C15 YFe2 [Fd-3m] by r²SCAN => ΔEf 0.04 eV/atom
Ba₃Zn₂O₅ [P2₁/m] by r2SCAN+rVV10 => ΔEf -2.42 eV/atom
Rh₃F₄ [Cmmm] by r²SCAN => ΔEf -1.06 eV/atom
Nb2VN3 [P-62m] by r²SCAN => ΔEf -1.29 eV/atom
KCuMoO4(OH) [Pnma] by r²SCAN => ΔEf -1.73 eV/atom
ScIr2 [Cmmm] by r²SCAN => ΔEf -0.72 eV/atom; vs measured: ScIr2 (Fd-3m): formation enthalpy -198.9 kJ/mol (powder, direct synthesis calorimetry)
K2GeSiB6 [R3m] by r²SCAN => ΔEf -0.09 eV/atom
ZrTa₂Ge₃ [Pbcm] by r²SCAN => ΔEf -0.49 eV/atom
Zr₃PtB₃ [P2/m] by r²SCAN => ΔEf -0.97 eV/atom
CoIr₂S₅ [C2/c] by r2SCAN+rVV10 => ΔEf -0.46 eV/atom
SiTe₂Se₂ [P2₁] by r2SCAN+rVV10 => ΔEf -0.27 eV/atom
CaH2 [P-62m] by r²SCAN => ΔEf -0.67 eV/atom; vs measured: CaH2 (orthorhombic, C29 type, Pnma): formation enthalpy -45.1 kcal/mol
Mg₆Mo₂O₉ [P-31m] by HSE => ΔEf -2.44 eV/atom
K₃SmSb₂ [Cmce], spin polarization neglected by r2SCAN+rVV10 => ΔEf -0.78 eV/atom
Sr₂TiVN₄ [P4mm] by r²SCAN => ΔEf -1.43 eV/atom
NaTi(CN2)2 [R-3m] by r²SCAN => ΔEf -0.57 eV/atom
CoBTe₃ [P-3] by r2SCAN+rVV10 => ΔEf 0.08 eV/atom
NiIn4C2 [P-3] by r²SCAN => ΔEf -0.06 eV/atom
CsSi [P-43n] by r²SCAN => ΔEf -0.17 eV/atom
FeZnGaGe [P2₁/c] by r²SCAN => ΔEf 0.02 eV/atom
Sr₂MgIn₂N₄ [C2/m] by r²SCAN => ΔEf -0.41 eV/atom
Ba2Sr2MnFeTa2O12 [C2/m] by r²SCAN => ΔEf -2.96 eV/atom
SrO₂ [C2] by r²SCAN => ΔEf -1.86 eV/atom; vs measured: SrO2 (I4/mmm): formation enthalpy -153.6 kcal/mol, or -2.22 eV/atom (298 K)
ZnAl2Si2 [C2/m] by r²SCAN => ΔEf 0.05 eV/atom